Simulation summary

SrCuVF6 (P-31c) by DFT-r2SCAN -> maximum site-projected spin moment 2.010 μB
Gd3Pt2Ga5Ge4 (Immm) by PBE+U -> maximum site-projected spin moment 6.930 μB
Ag4NiO3 (No. 15) by PBE+U -> maximum site-projected spin moment 1.750 μB
SrMn3Ge4O12 (No. 204) by DFT-r2SCAN -> maximum site-projected spin moment 4.560 μB
Pb7Bi2VO12 (No. 5) by DFT-r2SCAN -> maximum site-projected spin moment 0.910 μB
Li8VO6 (No. 148), biaxially strained by -2% in the (0001) plane by DFT-PBE -> maximum site-projected spin moment 0.962 μB, strain energy per atom 5.344 meV/atom, direction-averaged in-plane stress σip (positive for tension) -4.881 GPa
Pb3Fe2WO9 (P-3m1) by PBE+U -> maximum site-projected spin moment 4.250 μB
ordered Hf0.25Zr0.5Ti0.25S2 (No. 25) by DFT-PBEsol -> maximum site-projected spin moment 0.197 μB
KTlCr2F6 (No. 225), (001) in-plane biaxial strain of +3%, no out-of-plane cell relaxation by DFT-PBEsol -> maximum site-projected spin moment 3.702 μB, direction-averaged in-plane stress σip (positive for tension) 4.614 GPa
Ruddlesden–Popper potassium tetrafluoronickelate by DFT (LDA) -> maximum site-projected spin moment 1.510 μB; vs measured: ordered moment = 2 μB (K2NiF4 type, for Ni)
CdCl2-type NiI2 (R-3m) by r2SCAN0 (remark: not the ground state) -> maximum site-projected spin moment 1.572 μB; vs measured: ordered moment = 1.6 μB (for Ni, at 4.2 K)
CoZnO3 (No. 148), uniaxial strain ∥ [0001]: +0.5% by PW91 -> maximum site-projected spin moment 0.659 μB
Fe3Al4Sn6 (No. 194) by DFT-PBE -> maximum site-projected spin moment 1.260 μB
InCrO3 (R3c), -1% biaxial strain in the (10-10) plane by DFT-PBE -> maximum site-projected spin moment 2.401 μB, strain energy per atom 2.201 meV/atom, direction-averaged in-plane stress σip (positive for tension) -2.754 GPa; vs measured: unstrained InCrO3 (Pnma): ordered moment = 2.5 μB (for Cr, 1.5 K, neutron powder diffraction)
CsSrFeO3 (No. 64) by DFT-r2SCAN -> maximum site-projected spin moment 3.860 μB
MnAs2O4 (No. 135) by DFT (LDA) (remark: not the ground state) -> maximum site-projected spin moment 4.692 μB
LiCrNbO4 (Imma) by DFT (LDA) -> maximum site-projected spin moment 2.034 μB
NiPt (P3m1), spins alternating (11-20) planes by DFT-PBE -> maximum site-projected spin moment 0.605 μB, ΔE relative to the ferromagnetic (FM) start 58.67 meV per Ni atom; vs measured: Ni0.5Pt0.5 (alloy, Fm-3m): ordered moment = 0.28 μB (for Ni, magnetic diffuse neutron scattering)
HfMoZr2Te8, nanosheet by HSE03 (remark: doubtful: the run may have ended in a false, metastable or unconverged electronic or spin state) -> maximum site-projected spin moment 1.917 μB
Li2FeO3 (C2/m) by DFT-HSE06 -> maximum site-projected spin moment 1.984 μB
Cr2OF5 (No. 5) by PBE+U -> maximum site-projected spin moment 2.760 μB
VPtSe2Te2 (No. 6) by DFT-PBE -> maximum site-projected spin moment 1.587 μB
Na4VFe3O8 (No. 12) by PBE+U -> maximum site-projected spin moment 4.280 μB
VSSe, nanosheet, at the lattice parameters of MoSSe by DFT-PBE -> maximum site-projected spin moment 0.951 μB